When Ge<sub>2</sub>Si (space group Pmn2<sub>1</sub>) is calculated with DFT (PBE), the transverse sound velocity v<sub>t</sub> of the polycrystalline aggregate is 3.520 km s⁻¹ and the Debye temperature Θ<sub>D</sub> from the average sound velocity is 408.2 K.
When In<sub>2</sub>Al<sub>3</sub>P<sub>4</sub>As (space group R3m) is calculated with DFT (PBEsol), the transverse sound velocity v<sub>t</sub> of the polycrystalline aggregate is 3.204 km s⁻¹ and the Debye temperature Θ<sub>D</sub> from the average sound velocity is 374.8 K.
When In<sub>4</sub>Al<sub>2</sub>B<sub>2</sub>Sb<sub>3</sub>As<sub>5</sub> (space group Pm) is calculated with PET-OMAD-S+D3(BJ) (machine-learned potential), the transverse sound velocity v<sub>t</sub> of the polycrystalline aggregate is 2.286 km s⁻¹ and the Debye temperature Θ<sub>D</sub> from the average sound velocity is 264.0 K.
We ran DFT (PBEsol) on wurtzite InAs (space group P6<sub>3</sub>mc) and found that its transverse sound velocity v<sub>t</sub> of the polycrystalline aggregate is 2.132 km s⁻¹ and its Debye temperature Θ<sub>D</sub> from the average sound velocity is 232.8 K. In the lab, InAs (F-43m) shows a transverse speed of sound of 2.35 km/s. In the lab, InAs (sphalerite, F-43m) shows a Debye temperature of 249 K (0 K).
When Na<sub>2</sub>NbSbO<sub>6</sub> (space group R-3) (ordering with R-3 symmetry, 100% of pairs unlike) is calculated with MACE-MPA-0 (machine-learned potential), the transverse sound velocity v<sub>t</sub> of the polycrystalline aggregate is 2.817 km s⁻¹ and the Debye temperature Θ<sub>D</sub> from the average sound velocity is 392.0 K.
When Si-XII is calculated with DFT (PBE), the transverse sound velocity v<sub>t</sub> of the polycrystalline aggregate is 4.943 km s⁻¹ and the Debye temperature Θ<sub>D</sub> from the average sound velocity is 617.0 K. As measured, Si (Fd-3m) has a transverse speed of sound of 5.84 km/s (approximate, anisotropic) and a Debye temperature of 640 K (bulk value).
When rock-salt GaN (space group Fm-3m) is calculated with DFT (PBEsol), the transverse sound velocity v<sub>t</sub> of the polycrystalline aggregate is 4.565 km s⁻¹ and the Debye temperature Θ<sub>D</sub> from the average sound velocity is 713.1 K. As measured, GaN (P63mc) has a transverse speed of sound of 4.444 km/s (single crystal, average of measured single-crystal elastic constants) and a Debye temperature of 600 K (298 K).
When ordered Na<sub>0.25</sub>Li<sub>0.75</sub>H (space group Pmmm) is calculated with DFT (PBEsol), the transverse sound velocity v<sub>t</sub> of the polycrystalline aggregate is 5.783 km s⁻¹ and the Debye temperature Θ<sub>D</sub> from the average sound velocity is 889.6 K.
When Sc3BAlN5 (space group Cm) is calculated with DFT (PBEsol), the transverse sound velocity v<sub>t</sub> of the polycrystalline aggregate is 4.931 km s⁻¹ and the Debye temperature Θ<sub>D</sub> from the average sound velocity is 751.3 K.
We ran DFT (PBEsol) on In<sub>2</sub>AlP<sub>2</sub>As (space group P3m1) and found that its transverse sound velocity v<sub>t</sub> of the polycrystalline aggregate is 2.757 km s⁻¹ and its Debye temperature Θ<sub>D</sub> from the average sound velocity is 315.2 K.
When Na<sub>3</sub>SI (space group Pm-3m) is calculated with r2SCAN+D4, the transverse sound velocity v<sub>t</sub> of the polycrystalline aggregate is 2.245 km s⁻¹ and the Debye temperature Θ<sub>D</sub> from the average sound velocity is 241.0 K.
We ran DFT (PBEsol) on ordered TiGa<sub>0.5</sub>Al<sub>0.5</sub> (space group Cmmm) and found that its transverse sound velocity v<sub>t</sub> of the polycrystalline aggregate is 3.739 km s⁻¹ and its Debye temperature Θ<sub>D</sub> from the average sound velocity is 496.3 K.
When Al<sub>3</sub>AsSb<sub>2</sub> (space group I-4m2) is calculated with PBE+D3, the transverse sound velocity v<sub>t</sub> of the polycrystalline aggregate is 2.875 km s⁻¹ and the Debye temperature Θ<sub>D</sub> from the average sound velocity is 315.1 K.
When HfZrTi<sub>2</sub>N<sub>4</sub> (space group Cmme) is calculated with MACE-MPA-0 (machine-learned potential), the transverse sound velocity v<sub>t</sub> of the polycrystalline aggregate is 4.025 km s⁻¹ and the Debye temperature Θ<sub>D</sub> from the average sound velocity is 603.0 K.
We ran DFT (PBE) on cubic perovskite PbTiO<sub>3</sub> (relaxed from Pmmm) and found that its transverse sound velocity v<sub>t</sub> of the polycrystalline aggregate is 3.362 km s⁻¹ and its Debye temperature Θ<sub>D</sub> from the average sound velocity is 480.2 K. As measured, PbTiO3 (P4mm) has a Debye temperature of 337 K (polycrystal, calorimetric, specific heat).
When Co3PbN (space group Pm-3m) is calculated with DFT (PBEsol), the transverse sound velocity v<sub>t</sub> of the polycrystalline aggregate is 2.505 km s⁻¹ and the Debye temperature Θ<sub>D</sub> from the average sound velocity is 369.9 K.
When ordered Sn<sub>0.125</sub>Si<sub>0.875</sub> (space group P-4m2) (at the lattice parameters of GeSi<sub>7</sub>) is calculated with DFT (PBEsol) (remark: doubtful: the k-mesh, or the interpolation on it, may be too coarse), the transverse sound velocity v<sub>t</sub> of the polycrystalline aggregate is 3.789 km s⁻¹ and the Debye temperature Θ<sub>D</sub> from the average sound velocity is 459.7 K.
When Ti<sub>2</sub>NbN<sub>3</sub> (space group Cmcm) is calculated with MACE-MPA-0 (machine-learned potential), the transverse sound velocity v<sub>t</sub> of the polycrystalline aggregate is 4.521 km s⁻¹ and the Debye temperature Θ<sub>D</sub> from the average sound velocity is 696.9 K.
When 2H-SiC (space group P63mc) (started as wurtzite) is calculated with GFN1-xTB (tight binding), the transverse sound velocity v<sub>t</sub> of the polycrystalline aggregate is 6.721 km s⁻¹ and the Debye temperature Θ<sub>D</sub> from the average sound velocity is 987.4 K. Experimentally, SiC (3C, F-43m) has a Debye temperature of 1200 K. Experimentally, SiC (phase not stated) has a transverse speed of sound of 7485 m/s, or 7.485 km/s (ceramic).
When SrHgPCl (space group Pmm2) is calculated with DFT (PBE), the transverse sound velocity v<sub>t</sub> of the polycrystalline aggregate is 1.470 km s⁻¹ and the Debye temperature Θ<sub>D</sub> from the average sound velocity is 158.1 K.
We ran MACE-MPA-0 (machine-learned potential) on In<sub>2</sub>GeSiO<sub>7</sub> (space group C2/m) (ordering with C2/m symmetry, 100% of pairs unlike) and found that its transverse sound velocity v<sub>t</sub> of the polycrystalline aggregate is 3.134 km s⁻¹ and its Debye temperature Θ<sub>D</sub> from the average sound velocity is 445.2 K.
We ran DFT (PBEsol) on Ba2CuTeO6 (space group I4/mmm) and found that its transverse sound velocity v<sub>t</sub> of the polycrystalline aggregate is 2.330 km s⁻¹ and its Debye temperature Θ<sub>D</sub> from the average sound velocity is 328.2 K.
We ran DFT (PBEsol) on SnCdSe2 (space group R3m) and found that its transverse sound velocity v<sub>t</sub> of the polycrystalline aggregate is 1.536 km s⁻¹ and its Debye temperature Θ<sub>D</sub> from the average sound velocity is 168.5 K.
When HfGeO<sub>4</sub> (space group Cmmm) is calculated with PBE+U, the transverse sound velocity v<sub>t</sub> of the polycrystalline aggregate is 3.760 km s⁻¹ and the Debye temperature Θ<sub>D</sub> from the average sound velocity is 555.0 K.
When GeSiO4 (space group Cmmm) is calculated with DFT (PBE), the transverse sound velocity v<sub>t</sub> of the polycrystalline aggregate is 5.574 km s⁻¹ and the Debye temperature Θ<sub>D</sub> from the average sound velocity is 886.3 K.
We ran DFT (PBEsol) on layered hexagonal AlN (space group P6<sub>3</sub>/mmc) and found that its transverse sound velocity v<sub>t</sub> of the polycrystalline aggregate is 5.963 km s⁻¹ and its Debye temperature Θ<sub>D</sub> from the average sound velocity is 922.8 K. In the lab, AlN (wurtzite, P63mc) shows a transverse speed of sound of 6333 m/s, or 6.333 km/s and a Debye temperature of 680 °C.
When ScInSi<sub>2</sub>O<sub>7</sub> (space group C2/m) is calculated with MACE-MPA-0 (machine-learned potential), the transverse sound velocity v<sub>t</sub> of the polycrystalline aggregate is 4.017 km s⁻¹ and the Debye temperature Θ<sub>D</sub> from the average sound velocity is 581.1 K.
We ran DFT (PBE) on AlBPSb (space group R3m) and found that its transverse sound velocity v<sub>t</sub> of the polycrystalline aggregate is 3.818 km s⁻¹ and its Debye temperature Θ<sub>D</sub> from the average sound velocity is 464.7 K.
When CsSnClI<sub>2</sub> (space group Pmmm) is calculated with DFT (PBE), the transverse sound velocity v<sub>t</sub> of the polycrystalline aggregate is 1.191 km s⁻¹ and the Debye temperature Θ<sub>D</sub> from the average sound velocity is 112.7 K.
We ran MACE-MPA-0 (machine-learned potential) on ordered W<sub>0.25</sub>Mo<sub>0.75</sub>N (space group Fmm2) and found that its transverse sound velocity v<sub>t</sub> of the polycrystalline aggregate is 4.410 km s⁻¹ and its Debye temperature Θ<sub>D</sub> from the average sound velocity is 680.6 K.
When Sr3TeO6 (space group R-3) is calculated with DFT (PBEsol), the transverse sound velocity v<sub>t</sub> of the polycrystalline aggregate is 2.776 km s⁻¹ and the Debye temperature Θ<sub>D</sub> from the average sound velocity is 376.5 K.
We ran DFT (PBEsol) on HfMo<sub>2</sub>Cr (space group P2/m) and found that its transverse sound velocity v<sub>t</sub> of the polycrystalline aggregate is 2.579 km s⁻¹ and its Debye temperature Θ<sub>D</sub> from the average sound velocity is 345.9 K.